First-principles data

## KO3Br (11-20) surface (No. 160), 14.8 Å thick film
r2SCAN+D3(BJ)-ATM results
electron affinity: 2.3 eV

## monoclinic CaC2-II (010) surface, 8.2 Å thick film
GGA-PBEsol results
electron affinity: 3.4 eV

## BiSbSeTe2, Sn replacing Bi (Sn_Bi) in a sheet, 1 out of 4
GGA-PBEsol results
unit-cell edge length a: 4.195 Å
lattice parameter b: 7.287 Å
separation of the outermost nuclei along the surface normal: 7.095 Å
mean dopant-site bond length (CN = 6): 2.967 Å
relative change in area per atom: -0.531 %

## SrCaCu3O5 (No. 44)
WC results
remark: doubtful: it includes the strain energy of another functional's geometry
ΔEf: -1.5 eV/atom

## Sc2VN3 (P-3m1), (10-10) surface, 10.5 Å film
RPBE results
workfunction: 2.4 eV

## orthorhombic SiS2 (Ibam), Se substituting for S, 1 in 24
HSE06@PBE results
calculated widest gap in the density of states around EF: 3.611 eV
calculated E_LUMO − E_HOMO: 3.611 eV

## hcp Ag (0001) surface, 11.8 Å thick film
SCC-DFTB (tight binding) results
density of states N(E) averaged over approximately EF ± 0.2 eV: 0.360 states/eV per atom

## Nb2Br3Cl5 (P1)
vdW-DF-cx results
remark: doubtful
hole effective mass mh* harmonically averaged over directions: 6.121 m0

## PtZnO2 (No. 129), sheet, thickness 1 layer
GGA-PBE results
hole effective mass mh* harmonically averaged over directions: 1.288 m0

## Sc2AlGaO6 (R3)
GGA-PBEsol results
remark: doubtful
hole effective mass mh* harmonically averaged over directions: 1.067 m0

## In2AlGaP4 (No. 8)
PW91 results
remark: doubtful: it includes the strain energy of another functional's geometry
energy relative to the composition-weighted average of InGaP2 and InAlP2 in their Cm forms: 0.790 meV atom⁻¹

## cubic BN
GGA-PBEsol results
atomic volume: 6 Å³/atom
experiment: volume = 5.91 Å³/atom (diffraction)